Calculated properties

cubic Li₂O (Fm3̄m) by the RPA on the volume (on r2SCAN's orbitals) → V0 (RPA) 7.93 Å³ per atom; vs measured: volume 8.23 Å³/atom (diffraction)
tetragonal Li₂AcV₂O₆ (I4/mmm) by r2SCAN → net magnetic moment μ 0.0 μB per atom
Tl2HgCd3Te5 (Pm) by r2SCAN → ε_elec from r2SCAN 10.56
rhombohedral Ag₁₃Au₃Te₆S₂ (R32), treated as non-magnetic by r2SCAN+rVV10 → ρ_calc 8.81 g/cc, E_coh per atom 3.15 eV atom⁻¹
Na2Mn2GeO5 (Pnma), (010) surface by r2SCAN → γ_surf 0.6 J m-2
rammelsbergite (NiAs2) (Pnnm) by r2SCAN+rVV10 → enthalpy of formation -0.3 eV atom⁻¹
tetragonal Ba₆Zn₆ZrS₁₄ (I4/mcm) by HSEsol → computed electronic band gap 2.6 eV
rhombohedral Zr₆MnRu₃Ga₂O₂ (R3̄m), double counting: fixed, bands: r2scan, kelvin: 600 by r2SCAN+DMFT at 600 K with a fixed double counting, paramagnetic → band gap of the paramagnetic state from DMFT 0.0 eV, instantaneous local moment from dynamical mean-field theory 2.64 μB
orthorhombic PtSiSb₂ (Pbcn) by r2SCAN+rVV10 → net magnetic moment μ 0.0 μB per atom
monoclinic ScAlTiO₅ (P2₁/c) by r2SCAN → enthalpy of formation -3.4 eV atom⁻¹
AgNiO3 (Cmmm) by r2SCAN → enthalpy of formation -0.6 eV atom⁻¹
cubic Sb₂O₃ (Fd3̄m) by HSE06 → computed electronic band gap 4.3 eV; vs measured: band gap 4.2 eV (senarmontite)
tetragonal Cs₂FeVSe₄ (P4₂22) by r2SCAN+rVV10 → ρ_calc 4.67 g/cc, energy above the convex hull of competing phases 55 meV per atom, E_coh per atom 3.86 eV atom⁻¹
monoclinic TiRu₃B₂ (P2₁/m) by r2SCAN → enthalpy of formation -0.5 eV atom⁻¹
Re3C (R-3m) by r2SCAN → cell volume per atom 12 Å³ per atom
monoclinic Ir₆Ge (C2/m) by r2SCAN → cell volume per atom 15 Å³ per atom
monoclinic BaLaO₂ (P2/m) by r2SCAN → ρ_calc 5.82 g/cc, energy above the convex hull of competing phases 113 meV per atom, E_coh per atom 5.80 eV atom⁻¹, DOS(EF) 0.16 per eV per atom
ludwigite (Mg₂FeO₂(BO₃)), (201) slab by r2SCAN+U → ionization potential 5.2 eV
AlMo2N5 (P-1) by r2SCAN → cell volume per atom 14 Å³ per atom
Sr6Y2Al4O15 (C2) by the RPA on formation and cohesion (on r2SCAN's orbitals) → cohesive energy E_coh from ACFDT-RPA 5.90 eV atom⁻¹, ACFDT-RPA formation energy -3.40 eV atom⁻¹
triclinic CoSbF₆ (P1̄) by r2SCAN+U+rVV10 → ρ_calc 4.64 g/cc, energy above the convex hull of competing phases 130 meV per atom
tetragonal Mn₄RhSiB₂ (I4/mcm) by r2SCAN → bulk elastic modulus 143 GPa
orthorhombic PtHfIrO₆ (Pmn2₁) by r2SCAN+rVV10 → cell volume per atom 11 Å³ per atom
monoclinic WMoN₄ (Pc), treated as non-magnetic by r2SCAN → enthalpy of formation -0.2 eV atom⁻¹
NaCo2O4 (I41/amd) by r2SCAN+U → bulk elastic modulus 157 GPa
triclinic LiFe(SO₄)F (P1̄) by r2SCAN+U → enthalpy of formation -2.0 eV atom⁻¹
Mn2NiCu2 (P42/m) by r2SCAN → bulk elastic modulus 131 GPa
orthorhombic ZnAl₆SiP₈ (Imm2) by LAK → enthalpy of formation -0.7 eV atom⁻¹
MnTcO3 (R32) by HSE06 → net magnetic moment μ 0.0 μB per atom
tetragonal Ir₂MnSn (I4/mmm) by r2SCAN → maximum atomic magnetic moment μ_max 3.92 μB, net magnetization 0.00 T, spin polarization ratio at the Fermi energy (absolute value) 0.00 %, energy by which FM order is favored over the best competing order -56 meV per magnetic atom
orthorhombic AgNiPS₄ (Pna2₁) by r2SCAN+rVV10 → ρ_calc 3.72 g/cc, energy above the convex hull of competing phases 94 meV per atom, E_coh per atom 3.69 eV atom⁻¹
orthorhombic Ti₁₁B₁₈C₂ (Immm) by r2SCAN → cell volume per atom 9 Å³ per atom